MS-B86bl gives cubic S2 Zr1(001) surface (space group Fd$\bar{3}$m) (10.3 Å thin film) a computed lowest direct bandgap of 0.969 eV.
HSE06 hybrid DFT predicts that a (111) film of Rb2ZrBr6 (about 12 Å thick (on the ordered crystal's own axes), with Tl for the outermost Rb) has a computed lowest direct bandgap of 3.857 eV.
HSE06 hybrid DFT gives monoclinic Ag1 Bi1 Se3 Sr1 (space group P2$_{1}$/m) a computed lowest direct bandgap of 1.552 eV.
HISS+SOC predicts that double perovskite Ba$_{2}$CdTeO$_{6}$(110) surface (11.8 Å thin film) has a computed lowest direct bandgap of 3.406 eV. When bulk Ba2CdTeO6 (I4/m) is measured, the band gap is 3.3 eV (powder, diffuse reflectance).
HSE06 hybrid DFT gives tetragonal Cu1 In2 P1 Se2 (space group I$\bar{4}$m2) a computed lowest direct bandgap of 0.804 eV.
HSE06 hybrid DFT gives trigonal Cl1 Cs3 F2(11$\bar{2}$0) surface (space group P$\bar{3}$m1) (11.0 Å thin film) a computed lowest direct bandgap of 5.133 eV.
HISS gives orthorhombic Cs1 P1 S1 Se2(110) surface (space group Immm) (17.0 Å thin film) a computed lowest direct bandgap of 2.941 eV.
HSE06 hybrid DFT predicts that the (100) surface of TlHF2 (space group I4/mcm) (5.9 Å film) has a computed lowest direct bandgap of 4.998 eV.
HSE12 predicts that tetragonal Ga2 Ge1 Mg1 N4(100) surface (space group I$\bar{4}$2m) (9.2 Å thin film) has a computed lowest direct bandgap of 1.261 eV.
HISS predicts that orthorhombic Hg2 Mg1 Te3(100) surface (space group Cmc2$_{1}$) (20.6 Å thin film) has a computed lowest direct bandgap of 1.799 eV.
PBEsol+D3(BJ) predicts that orthorhombic Ge1 O4 Si1(010) surface (space group Cmmm) (12.3 Å thin film) has a computed lowest direct bandgap of 2.228 eV.
GW (G₀W₀@r²SCAN) predicts that cubic K2 Pt1 (space group Fm$\bar{3}$m) has a computed lowest direct bandgap of 2.170 eV.
v2-sregTM predicts that a freestanding sheet of hexagonal Ge1 S1 (space group P6$_{3}$mc) (1L) has a computed lowest direct bandgap of 2.856 eV. In experiments on bulk Ge1 S1 (Pnma), the smallest direct gap is 1.7 eV (single crystal, 20 K, photoreflectance).
r²SCAN+D3(BJ) predicts that orthorhombic Pd2 Se3 (space group Cmcm) has a computed lowest direct bandgap of 0.412 eV.
v2-sregTM gives monoclinic Cs1 F1 S2 Th1(010) surface (space group P2$_{1}$/m) (8.4 Å thin film) a computed lowest direct bandgap of 2.539 eV.
HSE06 hybrid DFT predicts that the (010) surface of InAl3Sb4 (space group Cm) (6.6 Å film) has a computed lowest direct bandgap of 0.765 eV.
HSE06 hybrid DFT gives tetragonal Al1 In4 N5(100) surface (space group I$\bar{4}$m2) (6.9 Å thin film) (remark: doubtful: the cells may differ in a second way, such as a distortion that only some of them made, so their differences needn't come from the stated change) a computed lowest direct bandgap of 1.443 eV.
optPBE-vdW predicts that orthorhombic Cd2 Mg1 S3(010) surface (space group Cmc2$_{1}$) (10.6 Å thin film) has a computed lowest direct bandgap of 1.989 eV.
GGA-PBEsol gives antifluorite K$_{2}$Po(111) surface (19.1 Å thin film) a computed lowest direct bandgap of 1.706 eV.
HISS gives antifluorite Li$_{2}$O(311) surface (9.7 Å thin film) a computed lowest direct bandgap of 4.716 eV.
r²SCAN+rVV10 gives a freestanding sheet of trigonal C1 I2 Y2 (space group P$\bar{3}$m1) (3 ML) a computed lowest direct bandgap of 1.140 eV.
vdW-DF3-opt2 predicts that Ag4SiO4 (space group P42/n) has a computed lowest direct bandgap of 1.015 eV.
HSE06 hybrid DFT gives tetragonal Mg1 Se2 Zn1(110) surface (space group I$\bar{4}$2d) (4.1 Å thin film) a computed lowest direct bandgap of 3.764 eV.
DFT-LDA predicts that the (11-20) surface of Zn5S2SeTe2 (space group R3m) (6.0 Å film) has a computed lowest direct bandgap of 2.018 eV.